Computed values

Formula, Space group, System, Theory, Remark, Result, experiment
Cu2InSb, Pmc21, -, r²SCAN, doubtful: it relaxed to a cell whose proportions differ from the given one's by over 8%, density of states within about 0.4 eV of the Fermi level 0.313 states/eV per atom; shear modulus (Hill average) 15.37 GPa; Young's modulus (Hill average) 42.57 GPa; highest zone-centre vibration of the computed cell 210.8 cm⁻¹; Poisson's ratio (Hill average) 0.385; longitudinal speed of sound in a polycrystal 3.229 km/s, -
SnIn3Au4Sb4, Cm, "neutral In antisite on the Sb site (In_Sb) (site 2 of 4), simulation box of 36 atoms", r²SCAN, -, density of states within about 0.4 eV of the Fermi level 0.354 states/eV per atom, -
(10-10)-oriented alpha-lithium iodate surface, -, 9.4 Å thick layer, SCAN, -, ionization energy 6.80 eV, -
powellite (calcium molybdate), -, "K incorporated on the Ca sublattice (K_Ca), on 1 of 4 sublattice sites", HISS, -, computed widest gap near the Fermi level 4.585 eV; computed gap between filled and empty levels 0.624 eV; net spin moment of the cell 1 μB; largest spin moment on one atom 0.257 μB, "undoped CaMoO4 (tetragonal scheelite, I41/a): band gap = 4.5 eV (single crystal, optical absorption)"
Cr2NiTe4, I41/amd, "neutral Cr antisite on the Ni site (Cr_Ni), simulation box of 28 atoms", PBEsol+DMFT, -, largest lasting moment of a d shell in the paramagnet 4.236 μB; largest instantaneous moment of a d shell 4.337 μB, -
HfTiS2Se2, C2/m, "sheet, 2 layers", HSE06+D3, -, computed smallest direct gap 0.757 eV, -
(11-20)-oriented TlHgCsCl6 surface, P312, 3.4 Å thick layer, rev-vdW-DF2, doubtful: it includes the strain energy of another functional's geometry, surface energy 0.13 J/m², -
(100)-oriented Ge2Si surface, C2, H-terminated 8.3 Å slab, SG4, -, ionization energy 4.91 eV, -
SnAgSb, P3m1, -, optB88-vdW, -, density of states within about 0.4 eV of the Fermi level 0.486 states/eV per atom, -
CsLi3TaNb3S12, R-3, -, TM, doubtful: the gap is so narrow that the bands may be crossed or inverted, computed band gap 0.03 eV, -
(100)-oriented Ni5Ru4V4 surface, I4/m, 9.2 Å thick layer, HSE, -, computed band gap 0.00 eV, -
Hf6NiTe2, P31m, -, AM05, -, density of states within about 0.4 eV of the Fermi level 0.652 states/eV per atom, -